YOF (R-3m): calculated and measured properties

Band gap. Calculations give 7.38 eV with G0W0 from r2SCAN, 6.52 eV with HSE06 and 5.34 eV with r2SCAN+rVV10. Measurements give 7.2 eV (powder).